[LDA] NaLiTaNbO6 (space group R3): formation energy = -2.9 eV per atom
[r2SCAN+rVV10] PbZnSSe (space group P3m1) (remark: doubtful: it includes the strain energy of another functional's geometry): formation energy = -0.6 eV per atom
[rVV10] InBNSb (space group Cm): formation energy = 0.2 eV per atom
[GGA-PBE] CdZnS2 (space group R-3m): formation energy = -0.5 eV per atom
[r2SCAN+D3(BJ)] Cd2AsBr (space group R3m): formation energy = -0.5 eV per atom
[GGA-PBE] EuTlSSe (space group R3m): formation energy = -1.2 eV per atom
[GGA-PBE] Re3SSe4Te (space group Cm) (remark: doubtful: it includes the strain energy of another functional's geometry): formation energy = -0.1 eV per atom
[rev-vdW-DF2] MnPTe3 (space group C2/m): formation energy = 0.0 eV per atom
[WC] NaLaZr2O6 (space group Fm-3m) (remark: doubtful: it includes the strain energy of another functional's geometry): formation energy = -3.1 eV per atom
[GGA-PBEsol] B2 HgMn: formation energy = 0.3 eV per atom [measured: formation enthalpy -1 kcal/mol]
[GGA-PBEsol] Mg4SnSiO8 (space group F-43m): formation energy = -2.6 eV per atom
[SevenNet-0+D3(BJ) (machine-learned potential)] Bi5GaSe4Te5 (space group P3m1): formation energy = -0.3 eV per atom
[PBEsol+D3(BJ)] Na2SrGeS4 (space group I-42m) (remark: doubtful: it includes the strain energy of another functional's geometry): formation energy = -1.3 eV per atom
[LAK] LiScN2Cl2 (space group P21/c) (remark: doubtful: it includes the strain energy of another functional's geometry): formation energy = -1.3 eV per atom
[GGA-PBEsol] rock-salt TiN: formation energy = -2.0 eV per atom [measured: formation enthalpy -337.9 kJ/mol (B1, 298.15 K)]
[PBE+U] Cu3Cr2NiO6 (space group C2/m): formation energy = -1.5 eV per atom
[GGA-PBEsol] CdNi2O4 (space group Fd-3m): formation energy = -0.9 eV per atom
[GGA-PBE] GeSn4C (space group Imm2): formation energy = 0.6 eV per atom
[LDA] Zn4Ga7Al (space group Amm2) (remark: doubtful: it includes the strain energy of another functional's geometry): formation energy = 0.0 eV per atom
[LDA] CdHg4Se5 (space group Imm2): formation energy = -0.3 eV per atom
[MACE-MPA-0 (machine-learned potential)] MgAl2HfO6 (space group Pmma), ordered Pmma structure with 67% unlike-atom pairs: formation energy = -3.1 eV per atom
[GGA-PBE] rhombohedral perovskite KNbO3: formation energy = -2.5 eV per atom [measured: KNbO3 (orthorhombic perovskite, Amm2): formation enthalpy -1336 kJ/mol (powder, 298 K, oxide melt solution calorimetry with thermochemical cycle)]
[LDA] Hf3ZrS8 (space group P2/m) (remark: doubtful: it includes the strain energy of another functional's geometry): formation energy = -1.7 eV per atom
[GGA-PBEsol] Co2PBi (space group P-6m2): formation energy = -0.2 eV per atom
[r²SCAN] CoNiSi4 (space group R-3m) (remark: doubtful: it includes the strain energy of another functional's geometry): formation energy = -0.4 eV per atom
[PET-OMat-S (machine-learned potential)] InGaN2 (space group Pmmn) (remark: doubtful: it includes the strain energy of another functional's geometry): formation energy = 0.0 eV per atom
[PBE+U] Gd2Mn17C3 (space group R-3m): formation energy = -0.1 eV per atom
[r²SCAN] rutile SnO2 (space group P42/mnm): formation energy = -1.9 eV per atom [measured: formation enthalpy -580.7 kJ/mol (tetragonal, 298 K)]
[GGA-PBEsol] WSi2 (space group Fm-3m): formation energy = 0.5 eV per atom [measured: WSi2 (I4/mmm): formation enthalpy -93.5 kJ/mol (298 K)]
[r²SCAN] CuIn3 (space group Pm-3m) (remark: doubtful: it includes the strain energy of another functional's geometry): formation energy = 0.2 eV per atom
[PBE+D3(BJ)] SbBiCl4I4 (space group Pmmm): formation energy = -0.7 eV per atom
[GGA-PBE] YSc2In2N5 (space group P-1) (remark: doubtful: it includes the strain energy of another functional's geometry): formation energy = -1.2 eV per atom